Computed values

Crystal, Symmetry, Case, Method, Remark, ω_max(Γ) [1/cm], lab value
O6Sc2SnSr, R3, at a pressure of 4 GPa, r2SCAN meta-GGA, without LO-TO splitting, 704, -
ordered Ga0.5Al0.5As, P3m1, -, PET-OMAD-S (machine-learned potential), without LO-TO splitting, 348, -
Ga2MgTe4, I-4, -, r2SCAN meta-GGA, without LO-TO splitting, 253, -
Cu5Ge, Cmmm, -, HSE06 hybrid DFT, without LO-TO splitting, 217, -
sulphur dioxide, P2_12_12_1, at a pressure of 8 GPa, rVV10, without LO-TO splitting, 1221, SO2 (Aea2) at ambient pressure: highest zone-centre phonon = 1322 cm⁻¹ (infrared absorption)
C2SiZr, P3m1, -, PET-OMAD-S (machine-learned potential), without LO-TO splitting, 762, -
Ag2Cl6GeSr, R3, -, GGA-PBEsol, without LO-TO splitting, 232, -
Y2SbO2, I4/mmm, -, DFT-LDA, without LO-TO splitting, 570, -